Computed values

With rev-vdW-DF2, we obtain for NbReS2Se2 [P3m1] a density of 7.057 g/cm³, a mean distance to the nearest neighbour of 2.490 Å, a lattice constant a of 3.345 Å, a lattice constant c of 24.34 Å and a mean distance from the Re site to its 6 nearest neighbours of 2.497 Å.
Calculations on CaCu2O2 [I41/amd] with GGA-PBE yield a density of 4.848 g/cm³, a mean distance to the nearest neighbour of 1.945 Å, a lattice constant a of 5.351 Å, a lattice constant c of 9.530 Å and a mean distance from the Ca site to its 6 nearest neighbours of 2.545 Å.
With GGA-PBEsol, we obtain for SbMoN [P4/nmm] a density of 7.719 g/cm³, a mean distance to the nearest neighbour of 2.112 Å, a lattice constant a of 3.407 Å, a lattice constant c of 8.589 Å and a mean distance from the Sb site to its 5 nearest neighbours of 2.547 Å.
Calculations on LiMgF3 [Pm-3m] with GGA-PBE yield a density of 3.056 g/cm³, a mean distance to the nearest neighbour of 1.967 Å, a lattice constant a of 3.633 Å and a mean distance from the Mg site to its 12 nearest neighbours of 2.569 Å.
With r²SCAN, we obtain for Ta3SbN4O4 [Cm] a density of 7.998 g/cm³, a mean distance to the nearest neighbour of 1.946 Å, a lattice constant a of 13.02 Å, a lattice constant b of 3.879 Å, a lattice constant c of 6.749 Å and a β of the conventional cell of 107.1 °.
Calculations on spinel MgRh2O4 with GGA-PBE yield a density of 6.096 g/cm³, a mean distance to the nearest neighbour of 2.036 Å, a lattice constant a of 8.622 Å and a mean distance from the Mg site to its 4 nearest neighbours of 2.022 Å. As measured, it has a = 8.53 Å (powder).
With GGA-PBE, we obtain for Ge5C [I-4m2] a density of 5.281 g/cm³, a mean distance to the nearest neighbour of 2.300 Å, a lattice constant a of 3.796 Å, a lattice constant c of 16.37 Å and a mean distance from the C site to its 4 nearest neighbours of 2.176 Å.
With GGA-PBEsol, we obtain for HfWSi4 [P2/c] a density of 9.059 g/cm³, a mean distance to the nearest neighbour of 2.531 Å, a lattice constant a of 4.775 Å, a lattice constant b of 8.705 Å, a lattice constant c of 4.828 Å and a β of the conventional cell of 119.9 °.